Computed values

| Compound | Space group | System | Method | Remark | Result | experiment |
|---|---|---|---|---|---|---|
| CoAg₃Cu₂Sn₆ | P3̄m1, #164 | - | DFT (PBEsol) | - | mean atomic volume 19.9 Å^3/atom | - |
| WS₃ | P6/mmm, #191 | at a pressure of 4 GPa | PET-OMat-S (machine-learned potential) | - | mean atomic volume 26.3 Å^3/atom | - |
| A7 Sb | - | uniaxial ε_[11̄00] = -2.25%, ε_⊥ = 0 | DFT (r2SCAN) | without LO-TO splitting | top zone-centre optical mode 157 cm⁻¹ | unstrained Sb (A7 (Sb-I), R-3m): highest zone-centre phonon = 149.8 cm⁻¹ (300 K, Raman spectroscopy) |
| Ge₃Si₂ | R3m, #160 | -2.4% (0001) biaxial strain, out-of-plane dimension fixed | DFT-LDA | - | calculated band gap 0.28 eV | Si0.4Ge0.6 (alloy, amorphous): optical gap = 1.41 eV (film, hydrogenated alloy) |
| GeSi₄ | R3m, #160 | uniaxial ε_[112̄0] = +3%, ε_⊥ = 0 | GFN1-xTB (tight binding) | - | calculated lowest direct bandgap 0.952 eV | - |
| HfZrCrN₃ | P3m1, #156 | - | DFT (PBEsol) | - | unit-cell edge length a 3.151 Å; unit-cell edge length c 7.307 Å; theoretical density 9.615 g/cm^3; mean distance to the closest neighbouring atom 2.156 Å; shortest bond length from Hf to its first coordination sphere 2.189 Å; longest Hf–X distance (X = first-shell neighbor) 2.233 Å | - |
| Ba₂PbHfO₆ | P4/mmm, #123 | - | SevenNet-0 (machine-learned potential) | - | Hill shear modulus 73.54 GPa; Hill Young's modulus E_H 183.7 GPa | - |
| Mo2S3Se | - | sheet, +0.5% biaxial strain in its plane | DFT (PBE) | - | electron effective mass m* 0.48 m_e | - |
| InAlSb₂ | P3m1, #156 | - | r²SCAN+D3(BJ) | - | calculated band gap 0.96 eV | - |
| ScInN₂ | Cm, #8 | - | MACE-MPA-0 (machine-learned potential) | - | Hill shear modulus 40.90 GPa; Hill Young's modulus E_H 109.3 GPa | - |
| SnHfO₃ | R3̄, #148 | +3% (0001) biaxial strain, out-of-plane dimension fixed | DFT-LDA | - | electron effective mass m* 0.91 m_e | - |
| In₂GaAlO₆ | R3, #146 | - | DFT (PBE) | doubtful | hole effective mass (harmonic mean over directions) 1.991 m_e | - |